Calculated properties

[PBEsol+DMFT] FeRu₂Nb (space group Fm3̄m): largest long-lived d-shell local moment in the paramagnetic state = 2.832 Bohr magnetons, highest instantaneous on-site magnetic moment of the d electrons = 2.996 Bohr magnetons
[PBEsol] GaIn₂As₂Sb (space group C2/m): a-axis length = 6.816 Å, b-axis length = 3.960 Å, cell parameter along the c axis = 10.13 Å, ρ = 6.931 g/cm3, average distance from each atom to its closest neighbor = 2.783 Å, mean Ga–neighbor distance (6 nearest neighbors) = 2.694 Å
[r²SCAN] MnCdNa₂Cl₆ (space group R3), neutral Mn interstitial (Mnᵢ), 30-atom cell: net magnetic moment of the simulation cell (spin only) = 20 Bohr magnetons, largest local spin magnetic moment μ_spin = 4.526 Bohr magnetons
[PBEsol] AlZr₃N, slab model of the (110) surface, about 10 Å thick, with Ga for the outermost Al: work function = 3.27 eV
[AM05] NbS (space group P3m1), Ag substituting for Nb, 1 in 18 (remark: doubtful: it includes the strain energy of another functional's geometry): ΔE_sub = 2.16 eV
[HSE06] Ga₂CuAu₄ (space group Pbam): calculated E_g = 0.00 eV
[PBEsol] Ti4Ta4W3 (space group C2/m), (110) surface, 4.5 Å film: work function = 4.38 eV
[r2SCAN+D3(BJ)] rhombohedral indium monoselenide: calculated maximum gap around the Fermi energy = 0.828 eV, calculated energy gap between occupied and unoccupied states = 0.828 eV; vs experiment: band gap = 1.22 eV (modulated reflectance at room temperature)
[GAM] VB₃ (space group C2/m): DOS within ~0.4 eV of E_F = 0.189 states/eV per atom
[r2SCAN+SOC] MoNb (space group P4/nmm), (100) face, 6.8 Å film: surface energy per unit area = 2.78 J m-2
[r²SCAN] Pb₂Pt (space group I4/mcm), (100) face, 7.0 Å film: calculated E_g = 0.00 eV
[r²SCAN] SnPbMgS₃ (space group P3m1): effective mass of electrons = 0.30 m_0
[r2SCAN+rVV10] CaBi2O4 (space group R-3m), sheet, 2 layers: VBM depth below vacuum = 4.69 eV
[r²SCAN] InMg₇ (space group C2/m), Ag-on-In substitution (Ag_In), 1 in 4: a-axis length = 6.306 Å, b-axis length = 6.299 Å, cell parameter along the c axis = 9.459 Å, doped-site bond distance d_avg, averaged over the 12 nearest neighbours = 3.086 Å, per-atom volume change ΔV/V_0 = -1.382 %
[LDA] TlOCl (space group Pmmn), sheet, 3 layers: electron affinity = 6.71 eV
[PBEsol+SOC] VFe4AlSi2 (space group R-3m), (11-20) surface, 3.9 Å film (remark: doubtful): magnetization M = 0.54 μB/atom
[SevenNet-l3i5 (machine-learned potential)] AlCoIrTi (space group F4̄3m), Mn-on-Ir substitution (Mn_Ir), 1 in 8: ΔE_sub = 0.59 eV
[PBEsol] CaV4O10 (space group Pm), Ti substituting for V (site 2 of 4), 1 in 8 (remark: doubtful: the cell isn't fully relaxed): DOS within ~0.4 eV of E_F = 0.220 states/eV per atom, electron spin polarization in an energy window around E_F = 19.09 %, net magnetic moment of the simulation cell (spin only) = 0.699 Bohr magnetons, largest local spin magnetic moment μ_spin = 0.336 Bohr magnetons
[PBEsol+DMFT] Sn₄Mn (space group Fmmm): largest long-lived d-shell local moment in the paramagnetic state = 2.554 Bohr magnetons, highest instantaneous on-site magnetic moment of the d electrons = 2.913 Bohr magnetons
[TM] Zr3AlS (space group Cmcm), Pb substituting for Zr (15-fold site), 1 in 18: DOS within ~0.4 eV of E_F = 0.612 states/eV per atom
[LDA] Mg5Si3 (space group Fmmm): DOS within ~0.4 eV of E_F = 0.346 states/eV per atom
[HSE06] Co2BiO6 (space group P-31m), (11-20) surface, 9.7 Å film: magnetization M = 0.22 μB/atom
[HSE06] RhMnBaP₂ (space group I4̄m2), Co-on-Mn substitution (Co_Mn), 1 in 5: DOS within ~0.4 eV of E_F = 0.281 states/eV per atom
[HSE06] InZnF₆ (space group R3̄), (112̄0) face, 10.5 Å film: DOS within ~0.2 eV of E_F = 0.488 states/eV per atom
[GAM] TiZr₃SeTe₇ (space group P3m1), neutral Ti on the Te site (Ti_Te) (site 2 of 7), 36-atom cell, from the pure elements (remark: doubtful: it includes the strain energy of another functional's geometry): ΔE_f = 3.41 eV
[r²SCAN] GaNaGeS₄ (space group I4̄), B-on-Ge substitution (B_Ge), 1 in 4: calculated maximum gap around the Fermi energy = 2.909 eV, calculated energy gap between occupied and unoccupied states = 0.000 eV
[r2SCAN+D3(BJ)] GeRhTe3 (space group R-3), sheet, 2 layers: electron affinity = 4.44 eV
[HSE06] AlRu₄Ta₂Ti, slab model of the (110) surface, about 9 Å thick: calculated E_g = 0.00 eV
[r2SCAN+rVV10] Pd₄GeSe₈ (space group I4̄m2), neutral Ge on the Se site (Ge_Se) (3-fold site), 26-atom cell, from the pure elements (remark: doubtful: it includes the strain energy of another functional's geometry): ΔE_f = 0.07 eV
[PBEsol] Sc₄As₂SeS (space group P2/m), Cl-on-S substitution (Cl_S), 1 in 4: DOS within ~0.4 eV of E_F = 0.420 states/eV per atom
[PBEsol] Mg2RuCoSb2 (space group C2/c), Fe substituting for Co, 1 in 4: ΔE_sub = 0.34 eV
[M08-HX] Rb₂TeAt₆ (space group I4/m), neutral At on the Te site (At_Te), 36-atom cell (remark: doubtful): calculated maximum gap around the Fermi energy = 2.413 eV